First-principles data

Crystal & Space group & Case & Functional & Result & lab value \\
\hline
Ni$_2$CrTiB$_2$ & #189 & - & DFT (PBE) & largest atomic spin magnetic moment 0.900 μB & - \\
MnBaSb$_2$ & #139 & +0.5% equibiaxial strain in (001) & DFT (PBE) & largest atomic spin magnetic moment 3.795 μB; energy difference ΔE with respect to the unstrained lattice 0.362 meV/atom; mean in-plane stress σ$_∥$ (positive = tensile) 0.378 GPa & MnBaSb2 (I4/mmm): ordered moment = 3.95 μB (for Mn, at 4 K, by neutron diffraction, on a single crystal) \\
Fe3GaO6 & R3 & -0.5% biaxial strain in the (0001) plane & mBJ & largest atomic spin magnetic moment 4.085 μB & - \\
CrNbO4 & I-4m2 & +1% biaxial strain in the (110) plane, other dimensions held & LDA+U & largest atomic spin magnetic moment 2.966 μB & - \\
calcite-type NiCO$_3$ & - & ε$_{biax}$ = +1% in the (0001) plane, all other strains zero & DFT (PBEsol) & largest atomic spin magnetic moment 1.526 μB & NiCO3 (R-3c): ordered moment = 1.9 μB (for Ni, at 4.5 K, by neutron diffraction, on a powder) \\
FeMn$_{12}$La & #226 & - & DFT (PBE) & largest atomic spin magnetic moment 0.000 μB & - \\
cubic perovskite MnRbF$_3$ & - & - & MS2 & largest atomic spin magnetic moment 4.445 μB & - \\
H$_{12}$CuSnN$_2$O$_6$ & #2 & ε$_{biax}$ = +3% in the (100) plane, all other strains zero & PBEsol+D3(BJ) & largest atomic spin magnetic moment 0.592 μB & - \\